{"compound": "In3P2As", "space_group": "P3m1, #156", "method": "MACE-MPA-0 (machine-learned potential)", "volume [Å³/atom]": 27.6}
{"compound": "PtZnAl4", "space_group": "I422", "system": "(100) surface, 9.2 Å film", "method": "DFT-LDA", "remark": "doubtful", "mean density of states in a window of roughly ±0.2 eV centred on E_F [states/eV per atom]": 0.407}
{"compound": "Ta2VC3", "space_group": "C2/c", "system": "(010) surface, 13.9 Å film", "method": "r2SCAN+rVV10", "calculated band gap [eV]": 0.00}
{"compound": "hexagonal close-packed Ni (0001) surface", "system": "thickness t = 16.1 Å", "method": "r2SCAN meta-GGA", "remark": "doubtful: the cells may be in different spin or electronic states, so their differences needn't come from the stated change", "magnetic moment [Bohr magnetons per atom]": 0.75}
{"compound": "AuInSn2", "space_group": "P-6m2", "method": "PET-MAD-S 1.6 (machine-learned potential)", "formation energy per atom [eV/atom]": -0.02}
{"compound": "Al6Fe", "space_group": "Cmcm, #63", "method": "DFT (PBEsol)", "unit cell dimension a [angstrom]": 7.383, "unit-cell edge length b [angstrom]": 6.435, "lattice constant c [angstrom]": 8.732, "experiment": "a = 7.437 Å (diffraction, on the paper's own axes)"}
{"compound": "L12 FePd3 (111) surface", "system": "thickness t = 4.4 Å", "method": "r2SCAN meta-GGA", "mean density of states in a window of roughly ±0.2 eV centred on E_F [states/eV per atom]": 0.906, "spin polarization ratio near the Fermi energy [%]": -59.95, "largest local spin magnetic moment μ_spin [μB]": 3.508}
{"compound": "ordered Sn0.5Si0.5C (11-20) surface", "space_group": "R3m, #160", "system": "thickness t = 5.0 Å", "method": "DFT (PBE)", "specific surface energy [J/m^2]": 1.71}